Simulation summary

Calculations on SnSi4C5 (P3m1) with DFT (PBE) yield a volume of 11.6 Å³ per atom.
With r2SCAN meta-GGA, we obtain for trigonal RuMo2Si6 (P-3m1, trigonal) (pressurized to 6 GPa) a volume of 14.8 Å³ per atom.
With PET-OMat-S (machine-learned potential), we obtain for rhombohedral Ge2Si3C3Sn2 (R3m, rhombohedral) ((0001)-plane biaxial strain: +2%) a volume of 17.6 Å³ per atom.
With r2SCAN meta-GGA, we obtain for tetragonal ordered Ge0.5Si2.5N4 (I-4, tetragonal) ((110)-plane biaxial strain: -2%) a volume of 9.5 Å³ per atom.
With DFT (PBE), we obtain for Fe (I4/mmm) (+1.6% uniaxial strain along [100]) a volume of 10.9 Å³ per atom. Experimentally, unstrained Fe (Im-3m) has a volume of 11.78 Å³/atom (298 K, diffraction).
Calculations on monoclinic AlB7N6P2 (Cm, monoclinic) (pressurized to 1.5 GPa) with PBE+D3(BJ) yield a volume of 10.4 Å³ per atom.
Calculations on orthorhombic ordered Ga0.5Al0.5As (Pmn2_1, orthorhombic) with DFT (PBEsol) yield a volume of 22.8 Å³ per atom.
With DFT (PBE), we obtain for berlinite AlPO4 (P3221) (at 20 GPa) a volume of 9.9 Å³ per atom. Measurements on AlPO4 (P3121) at ambient pressure find a volume of 12.86 Å³/atom (diffraction).
With RPBE, we obtain for monoclinic ordered Hf0.25Zr0.25Ti0.5Si (Pm, monoclinic) a volume of 16.6 Å³ per atom.
Calculations on trigonal ordered Hf0.5Ti0.5S2 (P-3m1, trigonal) with r²SCAN+D3(BJ) yield a volume of 20.7 Å³ per atom.
Calculations on CaMg2Sb2 (P-3m1) (+2.4% biaxial strain in the (10-10) plane) with DFT (PBEsol) yield a volume of 28.7 Å³ per atom. Experimentally, unstrained CaMg2Sb2 (P-3m1) has a volume of 28.51 Å³/atom (diffraction).
With r2SCAN meta-GGA, we obtain for alpha-AlF3 a volume of 10.7 Å³ per atom. In the lab, it shows a volume of 10.90 Å³/atom (diffraction).
With DFT (PBEsol), we obtain for tetragonal ordered Hf0.5Zr0.5N (P4/mmm, tetragonal) ((001)-plane biaxial strain: -1%) a volume of 11.4 Å³ per atom.
Calculations on tetragonal MgO (P4_2/mnm, tetragonal) with BLYP yield a volume of 13.3 Å³ per atom. When MgO (Fm-3m) is measured, the volume is 9.34 Å³/atom (296 K, diffraction).
With DFT (PBEsol), we obtain for orthorhombic InGaAlAs3 (Imm2, orthorhombic) a volume of 24.5 Å³ per atom.
Calculations on rhombohedral ordered InP0.5As0.5 (R3m, rhombohedral) with GFN1-xTB (tight binding) yield a volume of 27.2 Å³ per atom.
With PET-MAD-S 1.6 (machine-learned potential), we obtain for rhombohedral Zr2Ti4NbN7 (R-3m, rhombohedral) (pressurized to 3 GPa) a volume of 10.3 Å³ per atom.
Calculations on rhombohedral V5C2N3 (R-3m, rhombohedral) (pressurized to 8 GPa) with r2SCAN meta-GGA yield a volume of 8.6 Å³ per atom.
Calculations on monoclinic CaVAsO6 (Cm, monoclinic) with DFT (PBEsol) yield a volume of 14.5 Å³ per atom.
With Stillinger-Weber (force field), we obtain for rhombohedral ordered HgS0.8Se0.2 (R3m, rhombohedral) a volume of 25.7 Å³ per atom.
With DFT (PBEsol), we obtain for Y2HfTiO7 (Cm) (+1% biaxial strain in the (100) plane) a volume of 15.4 Å³ per atom.
Calculations on tetragonal FePtNi6 (P4/mmm, tetragonal) (+2% [100] uniaxial strain) with EAM (force field) yield a volume of 11.2 Å³ per atom.
With BLYP, we obtain for SrSnBi2 (I4/mmm) (-0.8% uniaxial strain along [110]) (remark: doubtful: it relaxed to a cell whose proportions differ from the given one's by over 8%) a volume of 37.6 Å³ per atom.
Calculations on rhombohedral ordered SnS1.75Se0.25 (R3m, rhombohedral) with MACE-MPA-0+D3(BJ) (machine-learned potential) yield a volume of 23.1 Å³ per atom.
Calculations on tetragonal Li2MgSb (P4/mmm, tetragonal) with PBE+D3(BJ) yield a volume of 18.4 Å³ per atom.
Calculations on monoclinic HfGeSi2O8 (Pm, monoclinic) with DFT (PBEsol) yield a volume of 9.3 Å³ per atom.
With DFT (PBEsol), we obtain for orthorhombic HfSn3O8 (Pmmm, orthorhombic) (pressurized to 3 GPa) a volume of 10.7 Å³ per atom.
With DFT (PBEsol), we obtain for Ta2Nb2Si3Ge (Pm) (+1.5% biaxial strain in the (001) plane) a volume of 16.1 Å³ per atom.
With DFT (PBE), we obtain for orthorhombic HfTaSi4 (Amm2, orthorhombic) a volume of 15.7 Å³ per atom.
With PET-MAD-S 1.6 (machine-learned potential), we obtain for tetragonal SrMgS2 (P4/mmm, tetragonal) a volume of 23.2 Å³ per atom.
With SevenNet-0 (machine-learned potential), we obtain for Ba3CdV2O9 (P-3m1) a volume of 14.0 Å³ per atom.
With revPBE, we obtain for rhombohedral Li2TaSbO6 (R3, rhombohedral) a volume of 11.0 Å³ per atom.